Computed values

magnesium silicon phosphide (MgSiP₂) (space group Cm); vdW-DF2; mean atomic volume 22 Å3/atom; vs observed: MgSiP2 (I-42d): volume = 20.65 Å³/atom (diffraction)
Hf3TiO8 (space group C2/m); PBEsol; mean atomic volume 12 Å3/atom
KIF2 (space group P63/mmc), +1.5% biaxial strain in the (10-10) plane; WC; lowest zone-centre optic mode frequency (negative when imaginary) -26.92 cm⁻¹
MnCoP4 (space group P2/m), on the lattice of MnRuP4; SevenNet-l3i5 (machine-learned potential) (remark: without LO-TO splitting); highest Γ-point phonon frequency 372 cm⁻¹
Zn₂SnGeN₄ (space group I-4), under uniaxial strain of +1% in the [001] direction; r2SCAN; lowest zone-centre optic mode frequency (negative when imaginary) 154.4 cm⁻¹; Tr(κL)/3 at 300 K 43.59 W m-1 K-1; lattice thermal conductivity κ⊥ (normal to c) at 300 K 42.28 W m-1 K-1; κL,c(300 K) 46.22 W m-1 K-1; isotropic average of the lattice thermal conductivity tensor at 300 K in the absence of isotopic disorder 47.22 W m-1 K-1
Si4GeSn3 (space group P2); SOGGA; mean atomic volume 25 Å3/atom
GaSc₄N₅ (space group I-4); HISS; calculated Eg 4.5 eV
rock-salt magnesium selenide (space group Fm-3m); LDA; mean atomic volume 20 Å3/atom
Li₂GeSTe₂ (space group P3m1); r²SCAN+SOC; DOS near EF (about ±0.2 eV) 0.481 states/eV per atom
Ag₄TiS₄ (space group I-42m), cell parameters taken from Ag₄TiSe₄; HSE06; calculated Eg 2.2 eV
FePd₃Al₄ (space group P4/mmm); r2SCAN; mean atomic volume 13 Å3/atom
Si₂S₃O (space group C2), biaxially strained by +1% in the (010) plane; r2SCAN (remark: without LO-TO splitting); highest Γ-point phonon frequency 958 cm⁻¹
In₂SnS₅ (space group P1); PET-MAD-S 1.6 (machine-learned potential); mean atomic volume 30 Å3/atom
MgHg3S2Te2 (space group R3m), +2% biaxial strain in the (0001) plane; PBEsol; ΔE vs. the undeformed cell 5.424 meV/atom; mean biaxial stress (tension positive) 1.456 GPa
GeNb2GaSb2 (space group P-4m2); r2SCAN; lowest zone-centre optic mode frequency (negative when imaginary) 108.3 cm⁻¹
zinc-blende aluminum antimonide, biaxially strained by +1.6% in the (110) plane; WC; ΔE vs. the undeformed cell 5.136 meV/atom; mean biaxial stress (tension positive) 1.707 GPa